Benchmark for Mn(C3H6O)2(SCN)2 (P-1)

Volume
- lab: 12.28 Å³/atom (298 K, diffraction)
- calculated, r²SCAN+rVV10: 11.28 Å³/atom